According to PBE+D3(BJ), AsCd2I [#156] (remark: without LO-TO splitting) has a top zone-centre optical mode of 207 cm^-1.
According to PET-MAD-S 1.6 (machine-learned potential), Mg14SnSb [Amm2] (+2.4% biaxial strain in the (001) plane) has an E(ε) − E(0) of 5.422 meV per atom and a mean biaxial stress (tension positive) of 1.534 GPa.
At the MACE-MPA-0 (machine-learned potential) level, HfSiO4 [Cmmm] shows a cell volume per atom of 10 Å³/atom. Experimentally, HfSiO4 (I41/amd) has a volume of 10.73 Å³/atom (diffraction).
At the DFT (PBE) level, C2SiW [#156] (biaxially strained by +1.2% in the (10-10) plane) shows a c-axis length of 11.28 Å, a mass per unit volume of 8.228 g/cm3, an average nearest-neighbour interatomic distance of 1.956 Å, a d_min(W–first shell) of 2.038 Å, a distance from W to its farthest first-shell neighbor of 2.139 Å and a (10-10) out-of-plane strain of -0.767 %.
According to PBE+D3(BJ), NbMo3S8 [Pm] has a cell volume per atom of 18 Å³/atom.
At the r²SCAN+rVV10 level, O6RuSr2Zr [#87] (biaxially strained by -3% in the (001) plane) shows a degree of spin polarisation around EF of -100 % and a maximum atom-resolved spin moment of 1.451 Bohr magnetons.
At the MACE-MPA-0 (machine-learned potential) level, Ga3PSb2 [#44] (biaxially strained by -3.6% in the (010) plane) shows an E(ε) − E(0) of 25.21 meV per atom and a mean biaxial stress (tension positive) of -4.378 GPa.
At the PBE+D3(BJ) level, Cl6LuY [#5] (-0.5% [100] uniaxial strain) shows a cell volume per atom of 29 Å³/atom.
At the DFT (PBE) level, Cd3STe2 [#156] shows a GH of 13.51 GPa, a Hill Young's modulus EH of 36.26 GPa, an elastic constant C11 of 59.18 GPa, an elastic constant C12 of 28.79 GPa, an elastic constant C13 of 25.83 GPa and an elastic constant C33 of 65.69 GPa.
According to DFT-LDA, GePd2Pt2V [#47] (remark: doubtful: it includes the strain energy of another functional's geometry) has an enthalpy of formation of -0.2 eV/atom.
At the DFT-LDA level, an atomically thin sheet of ordered WS1.5Se0.5 (uniaxial strain of +1% in the sheet plane, transverse to the shortest primitive vector) (remark: doubtful) shows a conduction band minimum below the vacuum level of 3.8 eV.
According to PET-MAD-S 1.6 (machine-learned potential), a sheet of LuLaTe6 (+0.75% biaxial strain in its plane) has an E(ε) − E(0) of 1.461 meV per atom and an average in-plane stress (tensile positive) of 1.275 N/m.
At the r2SCAN meta-GGA level, ordered Zn0.5Cd0.5CuF4 [#67] shows a maximum atom-resolved spin moment of 0.769 Bohr magnetons.
At the DFT (PBEsol) level, InGa2AlSb4 [Pm] shows a cell volume per atom of 30 Å³/atom.
According to r2SCAN meta-GGA, CHfN2Nb2 [#156] ((0001) in-plane biaxial strain of +3%, no out-of-plane cell relaxation) has a calculated electronic band gap of 0.0 eV.
According to PET-MAD-S 1.6+D3(BJ) (machine-learned potential), a sheet of ScSbSeTe2 (+0.5% uniaxial strain along a shortest lattice vector) has an E(ε) − E(0) of 0.133 meV per atom and a uniaxial stress (tension positive) of 0.310 N/m.
According to r2SCAN meta-GGA, trigonal BaSi2 [#164] (biaxially strained by -3% in the (0001) plane) has a softest optical mode frequency at q = 0 (negative if unstable) of 139.4 cm^-1.
At the DFT (PBEsol) level, MgZnO2 [R-3m] (+1.5% biaxial strain in the (0001) plane) shows an E(ε) − E(0) of 4.600 meV per atom and a mean biaxial stress (tension positive) of 4.930 GPa.
According to WC, ordered W0.5Mo0.5N [#164] (biaxially strained by +1.6% in the (10-10) plane) has a N(E) within ~0.2 eV of EF of 0.467 states/eV per atom, a Fermi velocity averaged over the Fermi surface of 7.087 10⁵ m/s, an E(ε) − E(0) of 12.80 meV per atom and a mean biaxial stress (tension positive) of 12.45 GPa.
According to PBE+D3(BJ), Bi7AsSe4 [P3m1] has a cell volume per atom of 29 Å³/atom.
At the GFN1-xTB (tight binding) level, AsGa6P4Sb [#6] shows a cell volume per atom of 24 Å³/atom.
According to rVV10+U, BiCuH4 [#65] has a N(E) within ~0.2 eV of EF of 0.203 states/eV per atom.
At the DFT-LDA level, AuO2 [#69] shows a N(E) within ~0.2 eV of EF of 0.888 states/eV per atom and a Fermi velocity averaged over the Fermi surface of 2.361 10⁵ m/s.
At the HSE06@PBE level, ordered ZnSe0.25S0.75 [#215] shows a calculated electronic band gap of 3.0 eV.